DFT results

Within DFT (PBEsol), double perovskite Ba2MgWO6 (Fm-3m) (at 5 GPa) is found to have an a-axis length of 7.997 Å, a crystal density of 7.517 g/cm³, an average nearest-neighbor distance of 2.120 Å, a shortest bond length from Ba to its first coordination sphere of 2.828 Å, a longest Ba–neighbour distance in the first coordination sphere of 2.828 Å and a ΔV/V of -3.339 %. In the lab, Ba2MgWO6 (Fm-3m) at ambient pressure shows a = 8.108 Å (diffraction).
Al$_{2}$NiRh (P4/mmm) was studied in DFT (PBEsol), where its a-axis length equals 2.930 Å, its cell length c equals 5.812 Å, its crystal density equals 7.176 g/cm³ and its average nearest-neighbor distance equals 2.513 Å.
MoHfSi$_{4}$ (P4/mmm) was studied in DFT (PBEsol), where its a-axis length equals 3.210 Å, its cell length c equals 8.408 Å, its crystal density equals 7.414 g/cm³ and its average nearest-neighbor distance equals 2.627 Å.
Within DFT (PBEsol), PdTiGe (F$\bar{4}$3m) is found to have an a-axis length of 5.885 Å, a crystal density of 7.394 g/cm³, an average nearest-neighbor distance of 2.548 Å, a shortest bond length from Pd to its first coordination sphere of 2.548 Å and a longest Pd–neighbour distance in the first coordination sphere of 2.548 Å.
Within DFT (PBEsol), rock-salt niobium carbide (Fm$\bar{3}$m) (6 GPa) is found to have an a-axis length of 4.421 Å, a crystal density of 8.062 g/cm³, an average nearest-neighbor distance of 2.211 Å, a shortest bond length from C to its first coordination sphere of 2.211 Å, a longest C–neighbour distance in the first coordination sphere of 2.211 Å and a ΔV/V of -1.789 %. In experiments on NbC (face centered cubic, Fm-3m) at ambient pressure, a = 4.47 Å. In experiments on NbC (face-centred cubic, Fm-3m) at ambient pressure, the density is 7.85 g/cm³.
Within DFT (PBEsol), ZnHgSeTe (R3m) is found to have an a-axis length of 4.291 Å, a cell length c of 21.34 Å, a crystal density of 6.920 g/cm³ and an average nearest-neighbor distance of 2.593 Å.
Within DFT (PBEsol), PtBiSe (P213) is found to have an a-axis length of 6.447 Å, a crystal density of 11.97 g/cm³ and an average nearest-neighbor distance of 2.650 Å. In experiments on it, a = 6.42 Å.
AlBN$_{2}$ (P$\bar{4}$m2) was studied in DFT (PBEsol), where its a-axis length equals 2.796 Å, its cell length c equals 4.128 Å, its crystal density equals 3.386 g/cm³, its average nearest-neighbor distance equals 1.693 Å, its shortest bond length from B to its first coordination sphere equals 1.643 Å and its longest B–neighbour distance in the first coordination sphere equals 1.643 Å.
Within DFT (PBEsol), ordered ZnS$_{0.5}$Te$_{0.5}$ (P$\bar{4}$m2) (-1.5% isotropic strain within the (001) plane) is found to have an a-axis length of 3.991 Å, a cell length c of 5.788 Å, a crystal density of 5.232 g/cm³, an average nearest-neighbor distance of 2.415 Å, a shortest bond length from Zn to its first coordination sphere of 2.360 Å and a longest Zn–neighbour distance in the first coordination sphere of 2.578 Å.
gray tin (tin) was studied in DFT (PBEsol), where its a-axis length equals 6.537 Å, its crystal density equals 5.645 g/cm³ and its average nearest-neighbor distance equals 2.831 Å. When it is measured, a = 6.46 Å (diamond, gray tin) and the density is 5.75 g/cm³ (grey tin, 293 K).
Within DFT (PBEsol), hexagonal hafnium diboride (5 GPa) is found to have an a-axis length of 3.110 Å, a cell length c of 3.421 Å, a crystal density of 11.60 g/cm³, an average nearest-neighbor distance of 2.024 Å, a shortest bond length from Hf to its first coordination sphere of 2.480 Å and a longest Hf–neighbour distance in the first coordination sphere of 2.480 Å. Measurements on HfB2 (hexagonal, P6/mmm) at ambient pressure find a = 3.141 Å and a density of 11.2 g/cm³ (theoretical density).
Within DFT (PBEsol), φ-In$_{2}$Ag is found to have an a-axis length of 6.792 Å, a cell length c of 5.665 Å, a crystal density of 8.578 g/cm³, an average nearest-neighbor distance of 2.899 Å, a shortest bond length from In to its first coordination sphere of 2.933 Å and a longest In–neighbour distance in the first coordination sphere of 3.632 Å. Measurements on In2Ag (I4/mcm) find a = 6.883, c = 5.615 Å (CuAl2 type).
cesium silver bismuth chloride double perovskite (Fm$\bar{3}$m) (1 GPa) was studied in DFT (PBEsol), where its a-axis length equals 10.57 Å, its crystal density equals 4.478 g/cm³, its average nearest-neighbor distance equals 2.839 Å, its shortest bond length from Cs to its first coordination sphere equals 3.736 Å, its longest Cs–neighbour distance in the first coordination sphere equals 3.736 Å and its ΔV/V equals -2.989 %. Experimentally, Cs2AgBiCl6 (cubic double perovskite, Fm-3m) at ambient pressure has a = 10.793 Å (single crystal, 298 K, single-crystal X-ray diffraction).
Within DFT (PBEsol), corundum-type gallium oxide (3 GPa) is found to have an a-axis length of 4.986 Å, a cell length c of 13.38 Å, a crystal density of 6.480 g/cm³, an average nearest-neighbor distance of 1.923 Å, a shortest bond length from Ga to its first coordination sphere of 1.923 Å and a longest Ga–neighbour distance in the first coordination sphere of 2.072 Å. Measurements on Ga2O3 (α (corundum type), R-3c) at ambient pressure find a = 4.979, c = 13.429 Å (297 K, X-ray diffraction). Measurements on Ga2O3 (α, corundum, R-3c) at ambient pressure find a density of 6.4666 g/cm³.
Within rev-vdW-DF2, CdCl2-type cadmium bromide (R$\bar{3}$m) is found to have an a-axis length of 4.008 Å, a cell length c of 18.85 Å, a crystal density of 5.172 g/cm³, an average nearest-neighbor distance of 2.802 Å, a shortest bond length from Cd to its first coordination sphere of 2.802 Å and a longest Cd–neighbour distance in the first coordination sphere of 2.802 Å. Measurements on it find a = 3.95 Å and a density of 5.19 g/cm³ (298 K).
Within DFT (PBEsol), layered RhLiO$_{2}$ (-1% isotropic strain within the (0001) plane) is found to have an a-axis length of 3.020 Å, a cell length c of 14.05 Å, a crystal density of 6.371 g/cm³, an average nearest-neighbor distance of 2.075 Å, a shortest bond length from O to its first coordination sphere of 2.049 Å and a longest O–neighbour distance in the first coordination sphere of 2.154 Å. When unstrained RhLiO2 (CsCl2I type, R-3m) is measured, a = 3.02, c = 14.3 Å.
Within DFT (PBEsol), Sc3AlN4 (I4/mmm) (+1% biaxial strain in the (001) plane) is found to have an a-axis length of 4.448 Å, a cell length c of 8.646 Å, a crystal density of 4.230 g/cm³, an average nearest-neighbor distance of 2.137 Å, a shortest bond length from N to its first coordination sphere of 2.076 Å and a longest N–neighbour distance in the first coordination sphere of 2.247 Å.
Within r2SCAN meta-GGA, ordered Ta$_{0.5}$Nb$_{0.5}$C (P4/mmm) is found to have an a-axis length of 3.164 Å, a cell length c of 4.473 Å, a crystal density of 11.04 g/cm³ and an average nearest-neighbor distance of 2.237 Å.
W$_{2}$TaTi (P4mm) was studied in DFT (PBEsol), where its a-axis length equals 3.160 Å, its cell length c equals 6.472 Å, its crystal density equals 15.33 g/cm³ and its average nearest-neighbor distance equals 2.732 Å.
Within DFT (PBEsol), breithauptite (NiSb) (P63/mmc) (+3% uniaxial strain along [0001]) is found to have an a-axis length of 3.882 Å, a cell length c of 5.224 Å, a crystal density of 8.792 g/cm³, an average nearest-neighbor distance of 2.594 Å, a shortest bond length from Sb to its first coordination sphere of 2.594 Å and a longest Sb–neighbour distance in the first coordination sphere of 2.594 Å. In experiments on unstrained NiSb (NiAs type (B8), P63/mmc), a = 3.942, c = 5.155 Å (50 at.% Sb). In experiments on unstrained NiSb (breithauptite, P63/mmc), the density is 8.74 g/cm³ (X-ray density).
YNiSb (F-43m) (at 4.5 GPa) was studied in DFT (PBEsol), where its a-axis length equals 6.187 Å, its crystal density equals 7.556 g/cm³, its average nearest-neighbor distance equals 2.679 Å, its shortest bond length from Y to its first coordination sphere equals 2.679 Å, its longest Y–neighbour distance in the first coordination sphere equals 2.679 Å and its ΔV/V equals -3.965 %. Experiment gives YNiSb (F-43m) at ambient pressure a = 6.312 Å (diffraction).
Within DFT (PBEsol), orthorhombic iron diselenide is found to have an a-axis length of 4.725 Å, a b-axis lattice constant of 5.694 Å, a cell length c of 3.549 Å, a crystal density of 7.436 g/cm³, an average nearest-neighbor distance of 2.330 Å and a shortest bond length from Fe to its first coordination sphere of 2.330 Å. As measured, it has a = 4.783, b = 5.777, c = 3.579 Å (50 K, diffraction, on the paper's own axes) and a density of 7.134 g/cm³ (ferroselite, 298 K, X-ray cell volume).
Within DFT (PBEsol), alpha-aluminum (20 GPa) is found to have an a-axis length of 3.798 Å, a crystal density of 3.272 g/cm³, an average nearest-neighbor distance of 2.685 Å, a shortest bond length from Al to its first coordination sphere of 2.685 Å, a longest Al–neighbour distance in the first coordination sphere of 2.685 Å and a ΔV/V of -15.33 %. Experimentally, Al (face-centered cubic, Fm-3m) at ambient pressure has a density of 2.6989 g/cm³. Experimentally, Al (fcc, Fm-3m) at ambient pressure has a = 4.049 Å.
B2 ruthenium aluminide (Pm$\bar{3}$m) was studied in DFT (PBEsol), where its a-axis length equals 2.976 Å, its crystal density equals 8.064 g/cm³, its average nearest-neighbor distance equals 2.578 Å and its mean Ru–neighbor distance (8 nearest neighbors) equals 2.578 Å. In experiments on RuAl (Pm-3m), a = 2.992 Å (diffraction) and the density is 7.95 g/cm³ (B2).